First-principles data

Ti<sub>3</sub>Hf<sub>2</sub>CN<sub>4</sub> (space group I4mm, no. 107), (110) face, film 6.5 angstroms in thickness; r2SCAN+SOC; electronic density of states near the Fermi level (within about 0.2 eV): 0.347 states/eV per atom
K5SrNa2Ag4As4 (space group P1), middle pair; DFT-r2SCAN; minimum distance between the two strontium atoms: 4.748 Å
Sn2PtSe6 (space group C2/m); DFT-HSE06; theoretical largest eigenvalue gap in the neighborhood of the Fermi level: 1.044 eV; theoretical energy gap between occupied and unoccupied states: 1.044 eV
CaIrGaSn (space group Cmc21), (010) surface, 10.5 Å film; DFT-PBEsol; surface formation energy: 0.83 J m⁻²
BaInP, (100) film, about 8 Å thick (on the ordered crystal's own axes), with Ca for the outermost Ba; BEEF-vdW; theoretical bandgap: 0.00 eV
AlW (space group P4/nmm, no. 129), (001) face, film 11.6 angstroms in thickness; SOGGA; work function Φ: 3.68 eV
BaAg3In4 (space group P4/mmm), Al substituting for In, 12.5% Al; r2SCAN+SOC; electronic density of states near the Fermi level (within about 0.4 eV): 0.449 states/eV per atom
pyrite-type RhO<sub>2</sub>; DFT-HSE06 (remark: doubtful: it includes the strain energy of another functional's geometry); formation energy: -0.63 eV/atom [observed: RhO2 (P42/mnm): formation enthalpy = -245 kJ/mol (extrapolated from measurements at 850 to 1,050 K, at 298 K, from a solid-state electrochemical cell's emf)]
Ni5In (space group Cmmm); DFT-PBEsol; volume per atom: 11.8 Å3/atom
CoCl<sub>3</sub> (space group C2/m, no. 12), 2D sheet, 2L; rVV10; energy of cleavage: 0.31 J m⁻²
PtAu3 (space group Pmmm), (110) surface, 7.0 Å film; DFT-r2SCAN; surface formation energy: 1.07 J m⁻²
Pb<sub>2</sub>MgSe<sub>3</sub> (space group P-3m1, no. 164); SG4; theoretical bandgap: 0.15 eV
Ni<sub>5</sub>Ir (space group Cm, no. 8), (010) face, film 7.6 angstroms in thickness; DFT-r2SCAN; work function Φ: 4.42 eV
Al<sub>4</sub>CuIr<sub>3</sub>La<sub>2</sub> (space group C222, no. 21), neutral aluminum self-interstitial (Al<sub>i</sub>), 30-atom host supercell; r2SCAN+SOC; electronic density of states near the Fermi level (within about 0.4 eV): 0.579 states/eV per atom
ZnHg<sub>2</sub>CdS<sub>4</sub> (space group I-42m, no. 121); DFT-HSE06; formation energy: -0.56 eV/atom
In<sub>2</sub>AgCa<sub>3</sub> (space group P4/mmm, no. 123), (110) face, film 7.8 angstroms in thickness; DFT-PBEsol; work function Φ: 3.34 eV
SnSSe (space group P6<sub>3</sub>mc, no. 186), 2D sheet, 4L; LAK (remark: doubtful); ionization energy: 6.82 eV
fcc Ru, (110) face, film 16.0 angstroms in thickness; DFT-r2SCAN; electronic density of states near the Fermi level (within about 0.2 eV): 1.099 states/eV per atom
Mo<sub>4</sub>VSi<sub>10</sub> (space group I4/mmm, no. 139); DFT-PBEsol; B<sub>0</sub>: 212 GPa
MgRu2Al3, (110) film, about 9 Å thick (on the ordered crystal's own axes); DFT (LDA); electronic density of states near the Fermi level (within about 0.2 eV): 0.549 states/eV per atom
CaMgO6 (space group C2); DFT-PBEsol; mixing energy relative to CaO<sub>3</sub> and MgO<sub>3</sub> in the Aea2 structure: -13.08 meV atom⁻¹
W<sub>4</sub>YO<sub>12</sub> (space group I4/mmm, no. 139), neutral interstitial hydrogen (H<sub>i</sub>), 34-atom host supercell; rMS-RPBEl (remark: doubtful: a missing or small moment may come from starting with too little spin, or none); electronic density of states near the Fermi level (within about 0.4 eV): 0.254 states/eV per atom
Ga2AlAsSb2 (space group Pm), Sn substituting for Ga (site 3 of 4), 1 in 8; DFT-PBEsol (remark: doubtful); substitution energy: 0.77 eV
MoVF<sub>6</sub> (space group R-3, no. 148), (10-10) face, film 4.5 angstroms in thickness; DFT-r2SCAN; ionization energy: 6.25 eV
Fe<sub>4</sub>MoHf (space group F-43m, no. 216), scandium substitutional on hafnium (Sc<sub>Hf</sub>), site fraction 1/4; HISS (remark: doubtful); total spin moment m<sub>s</sub> of the cell: 39.09 Bohr magnetons
In5Ga2As2Sb5 (space group R3m), neutral Sb vacancy (site 3 of 5), 42-atom cell; DFT-HSE06; electronic density of states near the Fermi level (within about 0.4 eV): 0.074 states/eV per atom
Bi<sub>2</sub>Ba<sub>4</sub>S (space group C2/m, no. 12), (110) face, film 8.9 angstroms in thickness; TASK; ionization energy: 2.61 eV
MgNa<sub>4</sub>Si<sub>2</sub>Se<sub>6</sub> (space group C2, no. 5), neutral selenium-on-sodium antisite defect (Se<sub>Na</sub>) (site 1 of 4), 26-atom supercell, referenced to the pure elements; PET-OMat-S (machine-learned potential); formation enthalpy: 3.37 eV
tetragonal CoRh<sub>2</sub>Sb, (100) face, film 5.9 angstroms in thickness; DFT-r2SCAN (remark: doubtful); magnetic moment per atom: 0.58 μ_B/atom
TlEr (space group Pm-3m, no. 221), (110) face, film 10.6 angstroms in thickness; SevenNet-0 (machine-learned potential); surface formation energy: 0.59 J m⁻²
Ti4AlSb (space group C2/m); DFT-r2SCAN; theoretical bandgap: 0.00 eV
AgYSrSSe<sub>2</sub> (space group Cmcm, no. 63), (110) face, film 11.8 angstroms in thickness; DFT-r2SCAN; electron affinity: 3.19 eV